| compound | symmetry | case | expt. | method | remark | resistivity from phonons at 300 K (in the basal plane) [μΩ cm] | resistivity from phonons at 300 K (along c) [μΩ cm] | electron-phonon coupling constant λ | electrons' mean free path at 300 K [nm] |
|---|---|---|---|---|---|---|---|---|---|
| NbAs | P-6m2 | - | NbAs (I41md): resistivity 35 μΩ cm (single crystal, 300 K, electrical transport) | r²SCAN | doubtful | 39.52 | 14.82 | 0.080 | 21.62 |
| W3Mo | P4/nmm | constrained to the Ta3Mo lattice | - | GGA-PBEsol | - | 8.010 | 9.029 | 0.337 | 12.52 |
| Sc4InC2S | P-6m2 | - | - | r²SCAN | - | 24.84 | 5600 | 0.292 | 13.42 |
| TiPd3 | I4/mmm | - | - | r²SCAN | - | 15.70 | 11.77 | 0.183 | 12.35 |
| RuCoNiAl3 | P4mm | under biaxial strain of +1% in the (001) plane | - | GGA-PBEsol | - | 9.712 | 11.16 | 0.144 | 20.39 |
| HfSb2 | I4/mmm | - | - | GGA-PBEsol | - | 13.49 | 12.47 | 0.463 | 9.714 |
| BaPd2P4 | I4/mmm | constrained to the BaNi2P4 lattice | - | r²SCAN | - | 28.11 | 48.50 | 0.382 | 8.031 |
| BaCa | P63/mmc | - | - | r²SCAN | - | 58.93 | 68.78 | 0.267 | 6.244 |
| RuIr | P4/nmm | constrained to the RuNi lattice | - | GGA-PBEsol | - | 3.573 | 4.422 | 0.396 | 11.05 |
| Ta3AsP2 | P-6m2 | - | - | r²SCAN | doubtful | 31.18 | 14.63 | 0.082 | 24.28 |
| Mo4CoP | I422 | - | - | r²SCAN | - | 145.6 | 122.8 | 0.802 | 1.500 |
| Zr5TiSi4 | P4/m | - | - | r²SCAN | - | 41.64 | 35.05 | 0.367 | 4.253 |